Computed values

We ran DFT-r2SCAN on AlBSb2 (space group R3m, no. 160) (biaxially strained by +0.5% in the (0001) plane) and found that its atomic volume is 23.9 Å^3/atom.
We ran rev-vdW-DF2 on B7N8Sb (space group Cmm2, no. 35) and found that its atomic volume is 9.2 Å^3/atom.
When GaPSe4 (space group I-4, no. 82) (biaxially strained by -1.2% in the (001) plane) is calculated with DFT-PBE (remark: without LO-TO splitting), the highest-frequency Γ mode without LO–TO splitting is 404 1/cm.
We ran DFT-r2SCAN on Nb3O8Ta (space group Pmmm, no. 47) (biaxially strained by +1.5% in the (001) plane) and found that its longest Ta–neighbour distance in the first coordination sphere is 2.076 angstrom and its ε⊥ (normal to the (001) plane) is -0.666 %.
When Al5InSb6 (space group P31m, no. 157) is calculated with optB88-vdW (remark: doubtful: it includes the strain energy of another functional's geometry), the heat of formation is -0.23 eV/atom.
We ran DFT-PBEsol on zirconium(IV) silicate (space group Cmmm, no. 65) and found that its atomic volume is 10.3 Å^3/atom. In the lab, ZrSiO4 (I41/amd) shows a volume of 10.97 Å³/atom (diffraction).
When GeNi2Pt2Si3 (space group P4mm, no. 99) (biaxially strained by -2% in the (001) plane) is calculated with PET-OMat-S (machine-learned potential), the atomic volume is 13.5 Å^3/atom.
We ran DFT-PBEsol on HgMnS2 (space group R3m, no. 160) (remark: not the ground state) and found that its ρ_calc is 5.736 g/cc, its nearest-neighbor distance averaged over all atoms is 2.415 angstrom, its lattice constant a is 4.046 angstrom, its unit-cell parameter c is 19.59 angstrom and its avg. NN distance at the Hg site (4 neighbors) is 2.536 angstrom.
When HfPtS4 (space group P2/m, no. 10) (ε_[100] = -1.5%, uniaxial) is calculated with optB88-vdW, the orientationally averaged effective hole mass (harmonic average) is 0.579 m_e.
When MoTiS4 (space group Cmmm) is calculated with SCAN, the mean density of states in a window of roughly ±0.2 eV centred on EF is 0.707 states/eV per atom.
When CdInO4Sc (space group R3m, no. 160) (ε_[0001] = +1.5%, uniaxial) is calculated with RPBE, the me* is 0.25 m_e.
When iron orthotantalate (space group P21/c, no. 14) (ε_[100] = +2.4%, uniaxial) is calculated with DFT-PBE, the total magnetic moment per atom is 0.00 Bohr magnetons per atom.